Calculated properties

OsHf16Zn15O48 [P1, No. 1] by DFT-r2SCAN => bulk modulus 185 GPa
Zr4SiN2 [Cmcm, No. 63] by DFT-r2SCAN => bulk modulus 185 GPa
VAg2LiS4 [I-4, No. 82] by r²SCAN+rVV10 => bulk modulus 51 GPa
La16FeIr7O48 [P-1] by DFT-r2SCAN => bulk modulus 82 GPa
Au3Cu6Ge [P21/m, No. 11] by DFT-r2SCAN => bulk modulus 149 GPa
BiPd6Mn [R-3m, No. 166] by DFT-r2SCAN => bulk modulus 151 GPa
Sn4Zr9C6 [R-3m, No. 166] by DFT-r2SCAN => bulk modulus 147 GPa
Ti2Bi2O7 [P212121, No. 19] by DFT-r2SCAN => bulk modulus 117 GPa
Ag2MoO4 [Cmcm] by r²SCAN+rVV10 => bulk modulus 65 GPa
Ga3ZnNb5 [P63/mcm, No. 193] by DFT-r2SCAN => bulk modulus 171 GPa
WCuAgS4 [I222, No. 23] by DFT-r2SCAN => bulk modulus 20 GPa
Tm7P3S6 [P-31m, No. 162] by DFT-r2SCAN => bulk modulus 67 GPa
PtBiTe [Pca21, No. 29] by DFT-r2SCAN => bulk modulus 95 GPa
SrLaScHfO6 [Pc] by DFT-r2SCAN => bulk modulus 167 GPa
GaTa52Se27 [P1] by r²SCAN+D4 => bulk modulus 67 GPa
BaGe [I41/amd] by r²SCAN+rVV10 => bulk modulus 31 GPa
Rh5La6 [P-31c, No. 163] by DFT-r2SCAN => bulk modulus 64 GPa
Sc2MoSi2 [P4/mbm] by DFT-PBEsol => bulk modulus 135 GPa
Al2Y2C3 [R-3m, No. 166] by DFT-r2SCAN => bulk modulus 139 GPa
HgCs2Te [Fm-3m, No. 225] by r²SCAN+rVV10 => bulk modulus 15 GPa
TaTiSrKN4 [P4/nmm, No. 129] by DFT-r2SCAN => bulk modulus 97 GPa
Cd3Y4F18 [I-43m, No. 217] by DFT-r2SCAN => bulk modulus 92 GPa
AlCoGe [Pnma, No. 62] by DFT-r2SCAN => bulk modulus 137 GPa
Ga2PtCs [R-3m, No. 166] by r²SCAN+rVV10 => bulk modulus 46 GPa
Mn2C [Pbcn, No. 60] by DFT-r2SCAN => bulk modulus 155 GPa
SnZnLiSbO6 [Pnn2, No. 34] by r²SCAN+rVV10 => bulk modulus 153 GPa
Cd2Pd5Th [I4/mmm, No. 139] by DFT-r2SCAN => bulk modulus 135 GPa
ThLa2Te5 [Pnma, No. 62] by DFT-r2SCAN => bulk modulus 48 GPa
ZnCa3O4 [P3121, No. 152] by DFT-r2SCAN => bulk modulus 112 GPa
Re4MnIr5 [Pmma] by DFT-r2SCAN => bulk modulus 344 GPa
ZnRhBa2 [P63/mmc, No. 194] by r²SCAN+rVV10 => bulk modulus 20 GPa
2H-VSe2 [P63/mmc, No. 194] by r²SCAN+rVV10 => bulk modulus 42 GPa [experimental value: VSe2 (1T trigonal, P-3m1): bulk modulus = 46.5 GPa (300 K, high-pressure powder x-ray diffraction)]